DFT results

Formula	Symmetry	System	lab value	Functional	Remark	Result
high-temperature BaSiO3	-	+2.4% biaxial strain parallel to (001)	-	SCAN0	-	computed lowest direct band-gap energy E_dir 7.330 eV; median optical transition energy E_med 14.20 eV
AlAg4Ca5	P4/mmm	-	-	r²SCAN	-	E_form -0.26 eV atom⁻¹
TaS2	Pa-3	-	-	DFT-LDA	-	density of states N(E) averaged over approximately EF ± 0.4 eV 0.883 states/eV per atom
fcc Cu	-	-	volume = 11.81 Å³/atom (diffraction)	r²SCAN	-	atomic volume 11.5 A^3/atom
orthorhombic TiNiSi	Pnma	+1% uniaxial strain along [100]	unstrained TiNiSi (Pnma): volume = 13.19 Å³/atom (diffraction)	CHGNet 0.3.0 (machine-learned potential)	-	atomic volume 13.3 A^3/atom
AuSr2LiO4	P4/mmm	+2% biaxial strain parallel to (001)	-	TASK	-	harmonic mean of the directional hole effective masses 1.384 m_0
Fe2CrCSn	P4/mmm	(001) biaxial strain, ε∥ = +2%, ε⊥ = 0	-	rVV10	-	net magnetic moment μ 0.81 μB/atom
Ga3In2As4Sb	I-4m2	-	-	GGA-PBEsol	-	atomic volume 26.0 A^3/atom
ZrHf5C2	C2	at the lattice parameters of Hf5ZrO2	-	r²SCAN	-	nearest-neighbor distance averaged over all atoms 2.236 angstrom; mean distance between the carbon site and the 6 closest atoms 2.241 angstrom
SnCl3Br	Pmn21	-	-	PBEsol+D3(BJ)	-	computed energy band gap 3.03 eV
HfGeO4	I41/amd	-	HfGeO4 (I41/a): volume = 10.34 Å³/atom (diffraction)	MACE-MPA-0 (machine-learned potential)	-	atomic volume 11.9 A^3/atom
CoNbHfGe2	C2/m	(001) biaxial strain, ε∥ = +2%, ε⊥ = 0	-	r²SCAN	-	nearest-neighbor distance averaged over all atoms 2.474 angstrom; shortest Ge nearest-neighbour distance 2.308 angstrom; longest Ge–neighbour distance in the first coordination sphere 2.927 angstrom
C8H20AuF6N4P	C2/m	pressurized to 4 GPa	C8H20AuF6N4P (C2/m) at ambient pressure: volume = 9.40 Å³/atom (90 K, diffraction)	r²SCAN+D3(BJ)	-	atomic volume 7.7 A^3/atom
Sn2MgSrSe4	Cmmm	-1.5% biaxial strain parallel to (100)	-	DFT-LDA	-	energy relative to the unstrained structure 4.181 meV/atom; half-trace of the in-plane stress tensor (compression negative) -1.795 GPa
Hf2CaBaO6	P4/mmm	-	-	v2-sregTM	doubtful	harmonic mean of the directional hole effective masses 1.263 m_0
Fe3Mn2Pt4Au3	P2/m	-	-	GGA-PBEsol	-	crystal density 15.79 g cm⁻³; nearest-neighbor distance averaged over all atoms 2.663 angstrom; length of lattice vector a 5.448 angstrom; unit-cell parameter b 3.890 angstrom; length of lattice vector c 8.597 angstrom; lattice angle β of the conventional cell 107.9 deg
C7H8N4Te	P21	-3% biaxial strain parallel to (010)	-	mBEEF	doubtful	electron effective mass m* 4.90 m_0
MgLaNi2Sb2	P-3m1	-	-	HSE	-	computed energy band gap 0.00 eV
BiSc2SbSe6	Cm	+4.5% [001]/[010] shear strain	-	r²SCAN+D3(BJ)	-	computed energy band gap 1.14 eV
Nb2TaCa4LiO12	I4/mmm	-	-	r²SCAN	-	atomic volume 12.5 A^3/atom
SiGeS4	P-3m1	-	-	DFT-LDA	-	computed energy band gap 0.43 eV
Ga3ZnNi4La2	P-4m2	-	-	MACE-MPA-0 (machine-learned potential)	-	atomic volume 17.8 A^3/atom
PtPd3Ni2Si3	Amm2	-	-	r²SCAN	-	atomic volume 13.2 A^3/atom
CuAgPdO4	Imma	-	-	WC	-	density of states N(E) averaged over approximately EF ± 0.4 eV 0.481 states/eV per atom